First-principles data

HSE run on Heusler Ni2ZrSn finished: calculated band gap = 0.00 eV; vs observed: band gap 0 eV (Heusler, a metal, no gap)
HSE run on orthorhombic SrCaSi in No. 62 finished: calculated band gap = 0.85 eV
HSE run on tetragonal K2GeBr4Cl2 in No. 139 finished: calculated band gap = 1.83 eV
HSE run on monoclinic YIn3N4 in No. 8 finished: calculated band gap = 1.34 eV
HSE run on triclinic Cs24Cr7O25(SO3) in No. 1 finished: calculated band gap = 2.47 eV
r²SCAN run on orthorhombic Mg2VO4Br in No. 57 finished: calculated band gap = 3.06 eV
r2SCAN0 run on triclinic Ca16HfZr15O48 in No. 2 finished: calculated band gap = 6.87 eV
r²SCAN run on chalcopyrite silver aluminium telluride finished: calculated band gap = 1.69 eV; vs observed: band gap 2.35 eV
r2SCAN+U run on orthorhombic AlTi2O5 in No. 63 finished: calculated band gap = 0.19 eV
r2SCAN+rVV10 run on La2PS in R-3m finished: calculated band gap = 0.00 eV
r²SCAN run on orthorhombic La2Au3Zn in No. 69 finished: calculated band gap = 0.00 eV
r²SCAN run on CuAsTe in Pnma finished: calculated band gap = 0.00 eV
r²SCAN run on Dy2Zr2O7 in Fd-3m (remark: 4f levels left out) finished: calculated band gap = 3.31 eV
PBE0 run on monoclinic Ba(C2H2O4)(C2O4)·2H2O in No. 15 finished: calculated band gap = 5.75 eV
r²SCAN run on NaTbP2S6 in P-1 (remark: 4f levels left out) finished: calculated band gap = 2.92 eV
HSE run on triclinic Ba7MgW8N24 in No. 1 finished: calculated band gap = 2.22 eV
r2SCAN+rVV10 run on monoclinic In5Bi2Te in No. 8 finished: calculated band gap = 0.00 eV
r2SCAN+rVV10 run on orthorhombic Ta7S12 in No. 58 finished: calculated band gap = 0.00 eV
r²SCAN run on orthorhombic Mg2PN3 in No. 36 finished: calculated band gap = 4.29 eV; vs observed: band gap 5.3 eV (powder, N K-edge X-ray emission and absorption spectroscopy)
DD-RSH-CAM with spin-orbit coupling run on orthorhombic MgZnSe2 in No. 31 finished: calculated band gap = 3.59 eV
r²SCAN run on tetragonal CuHg2GaTe4 in No. 82 finished: calculated band gap = 0.00 eV
HSE run on HgZn3S4 in Pmn21 finished: calculated band gap = 2.46 eV
HSE run on tetragonal Ba3Er2O5I2 in No. 139 (remark: 4f levels left out) finished: calculated band gap = 5.02 eV
GW (G₀W₀@r2SCAN) run on quartz-type aluminium arsenate, start: r²SCAN finished: calculated band gap = 8.01 eV
r²SCAN run on tetragonal CuIn3Sb2Te2 in No. 115 finished: calculated band gap = 0.08 eV
DD-r2SCANH with spin-orbit coupling run on orthorhombic TlAgS in No. 62 finished: calculated band gap = 1.01 eV
r2SCAN+rVV10 run on monoclinic CsAsSe3 in No. 4 finished: calculated band gap = 1.58 eV
r2SCAN+rVV10 run on stannite-type Ag2ZnGeS4 finished: calculated band gap = 1.01 eV; vs observed: band gap 2.5 eV (tetragonal)
DD-r2SCANH with spin-orbit coupling run on tetragonal LuBi2O4Cl in No. 123 finished: calculated band gap = 2.92 eV
r²SCAN run on orthorhombic Fe7Ni5 in No. 65 finished: calculated band gap = 0.00 eV
HSE run on monoclinic Ca3TeO6 (calcium orthotellurate) in No. 14 finished: calculated band gap = 5.45 eV
r2SCAN+rVV10 run on orthorhombic Sc3Ni2Si3 in No. 63 finished: calculated band gap = 0.00 eV